With r2SCAN+U+rVV10, we obtain for orthorhombic Mn12F23 (space group #44) a bipolar splitting of 1.18 eV. Calculations on SrCa3Mg2P4 (space group P21) with hybrid DFT (HSE06) yield a theoretical bandgap energy of 2.22 eV. Calculations on RaAl2Po4 (space group Cccm) with r2SCAN+rVV10 yield a volume of 39.2 Å^3/atom. Calculations on K2CuAuBr6 (space group P21/c) (gap: HSE06, wavelength: 1550, thickness: 500) with r2SCAN+rVV10 with independent particles and HSE06's gap, at long wavelengths yield a static refractive index in the independent-particle approximation of 3.38 and an independent-particle birefringence Δn in the long-wavelength limit of 1.978. With DFT (r2SCAN), we obtain for rhombohedral GdCoAl (space group #166) a ΔEf of -0.30 eV atom⁻¹. Calculations on CaEu2SnS4 (space group Cmmm) with DFT (r2SCAN) yield a largest site-resolved magnetic moment of 6.79 Bohr magnetons, a μ_0M_s of 0.00 T and a magnetic energy difference ΔE = E_other − EFM (lowest-energy other order) of 0.0 meV per magnetic atom. With hybrid DFT (HSE06), we obtain for O3-NaTiO2 a theoretical bandgap energy of 1.54 eV. With r2SCAN+rVV10, we obtain for Na2BaCdP2 (space group Pmc21) an energy above the convex hull of competing phases of -6 meV atom⁻¹. With DFT (r2SCAN), we obtain for rhombohedral ordered UAs0.5P0.5 (space group #166) (remark: the crystal is unstable) an energy liberated by reaction with solid H2O of 1.91 eV per molecule. Calculations on trigonal Mg2Fe(CN)6 (space group #162) with DFT (r2SCAN) yield a net spin moment of 0.00 μ_B/atom. With hybrid DFT (HSE06), we obtain for triclinic Na3Al(BO3)2 (space group #2) a theoretical smallest direct gap of 5.47 eV. With r2SCAN+rVV10 with independent particles and HSE06's gap, at long wavelengths, we obtain for cubic CaH2 (space group #225) (gap: HSE06, wavelength: 589, thickness: 500) a static refractive index in the independent-particle approximation of 1.86 and an independent-particle birefringence Δn in the long-wavelength limit of 0.000. With hybrid DFT (HSE06), we obtain for orthorhombic CuNbI6 (space group #38) a theoretical bandgap energy of 0.55 eV. Calculations on PbLa3Se3 (space group C2) with r2SCAN+rVV10 yield a net spin moment of 0.00 μ_B/atom. Calculations on GaF3 (space group I4/mcm) with r2SCAN+U yield a theoretical smallest direct gap of 5.77 eV. Experimentally, GaF3 (R-3c) has a band gap of 9.8 eV. With r2SCAN+rVV10, we obtain for K2PtI6 (space group Fm-3m) a ΔEf of -0.86 eV atom⁻¹. With r2SCAN+U+rVV10, we obtain for monoclinic Mn2RuBr7 (space group #12) a volume of 26.9 Å^3/atom. Calculations on orthorhombic NaTi2VO6 (space group #63) with r2SCAN+rVV10 yield a volume of 12.0 Å^3/atom. Calculations on LiNi(SO4)F (space group P-1) with r2SCAN+U yield a density ρ of 3.47 g/cm^3 and an energy above the convex hull of competing phases of 1 meV atom⁻¹. With r2SCAN+U+rVV10, we obtain for cubic RbCoCl3 (space group #221) a largest site-resolved magnetic moment of 2.64 Bohr magnetons, a μ_0M_s of 0.00 T and a magnetic energy difference ΔE = E_other − EFM (lowest-energy other order) of -81 meV per magnetic atom. Experimentally, RbCoCl3 (P63/mmc) has an ordered moment of 3.19 μB (for Co, 1.5 K, neutron powder diffraction). With DFT-PBE, we obtain for Sc6CoSn2 (space group P-62m) a ΔEf of -0.48 eV atom⁻¹. With DFT (r2SCAN), we obtain for orthorhombic La4Cu3ReO12 (space group #59) (remark: the magnetic order is undecided) a largest site-resolved magnetic moment of 0.44 Bohr magnetons, a μ_0M_s of 0.08 T and a magnetic energy difference ΔE = E_other − EFM (lowest-energy other order) of 0.0 meV per magnetic atom. With DFT (r2SCAN), we obtain for orthorhombic MnFe2Au (space group #51) a volume of 14.2 Å^3/atom. Calculations on LiCuFe2Te4 (space group I-42m) with r2SCAN+rVV10 yield a net spin moment of 0.00 μ_B/atom.